Calculated properties

Hf2GaC (R3m) by DFT (PBEsol) → single-crystal elastic constant C13 70.47 GPa, single-crystal elastic constant C33 270.9 GPa, single-crystal elastic constant C44 90.71 GPa, ν_VRH 0.215, speed of sound (longitudinal, polycrystalline) 4.984 km/s, shear sound speed (polycrystalline) 3.003 km/s
Sr₂ZrO₂Te₂ (I4/mmm, #139) by DFT (PBEsol) → single-crystal elastic constant C13 20.70 GPa, single-crystal elastic constant C33 62.82 GPa, single-crystal elastic constant C44 30.42 GPa, 50th-percentile optical transition energy 3.798 eV, ν_VRH 0.208, speed of sound (longitudinal, polycrystalline) 4.462 km/s
Cs2NaP (P63/mmc) by DFT (LDA) (remark: doubtful: it relaxed to a cell whose proportions differ from the given one's by over 8%) → single-crystal elastic constant C13 13.10 GPa, single-crystal elastic constant C33 15.56 GPa, single-crystal elastic constant C44 13.71 GPa, ν_VRH 0.264, speed of sound (longitudinal, polycrystalline) 2.755 km/s, shear sound speed (polycrystalline) 1.559 km/s
cadmium(II) selenide (R3m, #160) by DFT (PBEsol) → single-crystal elastic constant C13 37.59 GPa, single-crystal elastic constant C33 82.86 GPa, single-crystal elastic constant C44 12.87 GPa, ν_VRH 0.369, speed of sound (longitudinal, polycrystalline) 3.586 km/s, shear sound speed (polycrystalline) 1.636 km/s [experiment: CdSe (P63mc): Poisson's ratio = 0.37, longitudinal speed of sound = 3.68 km/s (polycrystal, 295 K, ultrasonic pulse-echo), transverse speed of sound = 1.622 km/s (polycrystal, 295 K, ultrasonic pulse-echo)]
VHg₅Ag₂ (I4/mmm, #139) by DFT (PBEsol) → single-crystal elastic constant C13 81.64 GPa, single-crystal elastic constant C33 104.2 GPa, single-crystal elastic constant C44 28.47 GPa, maximum atom-resolved spin moment 2.718 Bohr magnetons, ν_VRH 0.395, speed of sound (longitudinal, polycrystalline) 2.900 km/s
MnPt₂PdCo₂ (P4mm, #99) by rVV10 → single-crystal elastic constant C13 128.3 GPa, single-crystal elastic constant C33 199.1 GPa, single-crystal elastic constant C44 88.38 GPa, maximum atom-resolved spin moment 3.029 Bohr magnetons, E_MAE (easy axis > 0) 0.410 meV atom⁻¹, volumetric magnetocrystalline anisotropy Kmc (positive for easy axis, negative for easy plane) 4.713 MJ/m³
Rb₂MgCl₂Br₂ (I4/mmm, #139) by DFT (PBEsol) → single-crystal elastic constant C13 10.45 GPa, single-crystal elastic constant C33 36.46 GPa, single-crystal elastic constant C44 5.03 GPa, ν_VRH 0.300, speed of sound (longitudinal, polycrystalline) 3.178 km/s, shear sound speed (polycrystalline) 1.699 km/s
Gd₂Pt₅Si₂ (P4/mmm, #123) by DFT (r2SCAN) → single-crystal elastic constant C13 146.9 GPa, single-crystal elastic constant C33 249.0 GPa, single-crystal elastic constant C44 84.22 GPa, maximum atom-resolved spin moment 6.807 Bohr magnetons, ν_VRH 0.354, speed of sound (longitudinal, polycrystalline) 4.035 km/s
K₂PtC₆N₆ (P3̄1m, #162) by DFT (PBEsol) → single-crystal elastic constant C13 14.75 GPa, single-crystal elastic constant C33 21.69 GPa, single-crystal elastic constant C44 11.40 GPa, ν_VRH 0.340, speed of sound (longitudinal, polycrystalline) 3.222 km/s, shear sound speed (polycrystalline) 1.586 km/s
Li₃VS₃Te (R3m, #160) by DFT (r2SCAN) → single-crystal elastic constant C13 8.98 GPa, single-crystal elastic constant C33 13.77 GPa, single-crystal elastic constant C44 9.26 GPa, ν_VRH 0.286, speed of sound (longitudinal, polycrystalline) 2.967 km/s, shear sound speed (polycrystalline) 1.623 km/s
Ba₄BiTe₂I (I4/mmm, #139) by DFT (PBEsol) → single-crystal elastic constant C13 7.04 GPa, single-crystal elastic constant C33 63.21 GPa, single-crystal elastic constant C44 9.18 GPa, ν_VRH 0.263, speed of sound (longitudinal, polycrystalline) 2.976 km/s, shear sound speed (polycrystalline) 1.688 km/s
PtAs (P6₃/mmc, #194) by DFT (r2SCAN) → single-crystal elastic constant C13 122.5 GPa, single-crystal elastic constant C33 295.2 GPa, single-crystal elastic constant C44 8.77 GPa, ν_VRH 0.430
BeCdGeO₄ (I4̄, #82) by hybrid DFT (HSE06) → single-crystal elastic constant C13 81.07 GPa, single-crystal elastic constant C33 113.9 GPa, single-crystal elastic constant C44 60.18 GPa, ν_VRH 0.295, speed of sound (longitudinal, polycrystalline) 5.933 km/s, shear sound speed (polycrystalline) 3.197 km/s
K4CdAs2 (R-3m) by hybrid DFT (HSE06) → single-crystal elastic constant C13 6.98 GPa, single-crystal elastic constant C33 38.23 GPa, single-crystal elastic constant C44 4.94 GPa, ν_VRH 0.284, speed of sound (longitudinal, polycrystalline) 3.194 km/s, shear sound speed (polycrystalline) 1.754 km/s
TiPt₂Al (P4/mmm, #123) by HISS → single-crystal elastic constant C13 169.6 GPa, single-crystal elastic constant C33 327.1 GPa, single-crystal elastic constant C44 117.9 GPa, ν_VRH 0.302, speed of sound (longitudinal, polycrystalline) 5.153 km/s, shear sound speed (polycrystalline) 2.746 km/s
Sn₂SBr₂ (R3̄m, #166) by rev-vdW-DF2 → single-crystal elastic constant C13 14.98 GPa, single-crystal elastic constant C33 28.58 GPa, single-crystal elastic constant C44 10.66 GPa, ν_VRH 0.284
CuGa₂PS₂ (I4̄m2, #119) by DFT (PBEsol) → single-crystal elastic constant C13 67.99 GPa, single-crystal elastic constant C33 121.2 GPa, single-crystal elastic constant C44 54.11 GPa, ν_VRH 0.293, speed of sound (longitudinal, polycrystalline) 5.695 km/s, shear sound speed (polycrystalline) 3.081 km/s
SnS (P-6m2) by vdW-DF-cx → single-crystal elastic constant C13 44.16 GPa, single-crystal elastic constant C33 152.2 GPa, single-crystal elastic constant C44 23.09 GPa, ν_VRH 0.355, speed of sound (longitudinal, polycrystalline) 3.788 km/s, shear sound speed (polycrystalline) 1.798 km/s [experiment: SnS (Pnma): Poisson's ratio = 0.251 (polycrystal, 97% dense, ultrasonic longitudinal and transverse speeds), longitudinal speed of sound = 3715 m/s (ultrasonic pulse echo), transverse speed of sound = 1701 m/s, or 1.701 km/s (ultrasonic pulse echo)]
RbZnInCl₆ (P312, #149) by DFT (r2SCAN) → single-crystal elastic constant C13 13.45 GPa, single-crystal elastic constant C33 19.92 GPa, single-crystal elastic constant C44 7.98 GPa, ν_VRH 0.320, speed of sound (longitudinal, polycrystalline) 3.240 km/s, shear sound speed (polycrystalline) 1.669 km/s
LaNbP₂ (R3̄m, #166), lattice parameters set to LaHfP₂ values by DFT (PBEsol) → single-crystal elastic constant C13 66.77 GPa, single-crystal elastic constant C33 163.7 GPa, single-crystal elastic constant C44 84.14 GPa, ν_VRH 0.241, speed of sound (longitudinal, polycrystalline) 5.484 km/s, shear sound speed (polycrystalline) 3.201 km/s
LaCsSeTe (R3m, #160) by DFT (r2SCAN) → single-crystal elastic constant C13 18.71 GPa, single-crystal elastic constant C33 50.43 GPa, single-crystal elastic constant C44 17.57 GPa, ν_VRH 0.264, speed of sound (longitudinal, polycrystalline) 3.226 km/s, shear sound speed (polycrystalline) 1.828 km/s
Sc2SbSe (R-3m) by DFT (LDA) → single-crystal elastic constant C13 65.83 GPa, single-crystal elastic constant C33 129.5 GPa, single-crystal elastic constant C44 72.03 GPa, ν_VRH 0.257, speed of sound (longitudinal, polycrystalline) 5.180 km/s, shear sound speed (polycrystalline) 2.960 km/s
LiMgBN₂ (I4̄m2, #119) by DFT (r2SCAN) → single-crystal elastic constant C13 67.62 GPa, single-crystal elastic constant C33 180.5 GPa, single-crystal elastic constant C44 10.60 GPa, ν_VRH 0.366, speed of sound (longitudinal, polycrystalline) 8.082 km/s, shear sound speed (polycrystalline) 3.719 km/s
FeIn₅ (I4/mcm, #140) by DFT (PBEsol) → single-crystal elastic constant C13 44.03 GPa, single-crystal elastic constant C33 109.1 GPa, single-crystal elastic constant C44 20.31 GPa, maximum atom-resolved spin moment 1.845 Bohr magnetons, ν_VRH 0.327, speed of sound (longitudinal, polycrystalline) 3.372 km/s